First-principles data

NbAs (niobium monoarsenide) [I4$_1$md] (+3% equibiaxial strain in (100)) was studied in PET-OMat-S (machine-learned potential), where its volume equals 18.4 Å³ per atom. As measured, unstrained NbAs (I41md) has a volume of 17.39 Å³/atom (diffraction). Al$_3$Ni$_2$Pt [Fmm2] (uniaxial strain ∥ [100]: +2.4%) was studied in DFT (PBEsol), where its volume equals 13.5 Å³ per atom. MoNb$_2$N$_3$ [P-6m2] (uniaxial strain ∥ [1-100]: -1.5%) was studied in DFT (PBEsol), where its volume equals 10.2 Å³ per atom. Within DFT (r2SCAN), NbTi$_9$ [P-6m2] (uniaxial strain ∥ [0001]: +3%) is found to have a volume of 17.6 Å³ per atom. Within DFT (LDA), AlScP$_2$ [P3m1] (pressure: 1 GPa) is found to have a volume of 22.1 Å³ per atom. Within DFT (PBEsol), BeSeO4 [I-4] is found to have a volume of 13.1 Å³ per atom. SnTiPb$_2$O$_6$ [I4/m] (pressure: 8 GPa) was studied in PET-MAD-S 1.6 (machine-learned potential), where its volume equals 12.3 Å³ per atom. Nb$_3$V$_3$Si$_2$ [R32] was studied in MACE-MPA-0 (machine-learned potential), where its volume equals 14.8 Å³ per atom. Within DFT (PBEsol), ordered Sc$_{0.5}$In$_{0.5}$N [P4/mmm] (uniaxial strain ∥ [110]: +1%) is found to have a volume of 12.0 Å³ per atom. Within RPBE, B2 PdMn (remark: not the ground state) is found to have a volume of 15.7 Å³ per atom. In the lab, PdMn (Pm-3m) shows a volume of 15.63 Å³/atom (diffraction). AlRhAgPt [Pmmm] was studied in DFT (r2SCAN), where its volume equals 14.9 Å³ per atom. NiCo$_3$Fe$_4$ [Cmmm] (uniaxial strain ∥ [010]: +1.5%) was studied in DFT (PBE), where its volume equals 11.5 Å³ per atom.